First-principles data

When Cu3Ga2Sb3 (space group P3) is calculated with r2SCAN+rVV10, the V/N is 21.8 A^3/atom.
We ran r2SCAN+rVV10 on ScMg₃TiSb₄ (space group C2/c) (ISPIN = 1) and found that its V/N is 23.7 A^3/atom.
When MgB₁₀H₈ (space group C2/c) is calculated with r²SCAN, the V/N is 13.7 A^3/atom.
We ran r2SCAN+rVV10 on ordered CuSe₀.₂S₀.₈ (space group C2/m) and found that its V/N is 17.0 A^3/atom.
We ran r2SCAN+rVV10 on Ag₂ZnSnS₃ (space group C2) and found that its V/N is 21.2 A^3/atom.
When Au₂RuO₃ (space group P6/mmm) is calculated with r²SCAN, the V/N is 14.6 A^3/atom.
We ran r2SCAN+rVV10 on Ag₄CoS₃ (space group P2₁/c) and found that its V/N is 17.9 A^3/atom.
We ran r²SCAN on KAuO₂ (space group Cmce) and found that its V/N is 16.5 A^3/atom. Measurements on KAuO2 (Pmmm) find a volume of 15.75 Å³/atom (diffraction).
When In₃Ga₄V₉O₂₄ (space group P3̄m1) is calculated with r2SCAN+U, the V/N is 11.2 A^3/atom.
We ran r²SCAN on La2Mg3Ge3 (space group P2/m) and found that its V/N is 25.3 A^3/atom.
When YPSe₃ (space group P1̄) is calculated with r2SCAN+rVV10, the V/N is 25.6 A^3/atom.
When YMnScS₄ (space group Imma) is calculated with r²SCAN, the V/N is 22.8 A^3/atom.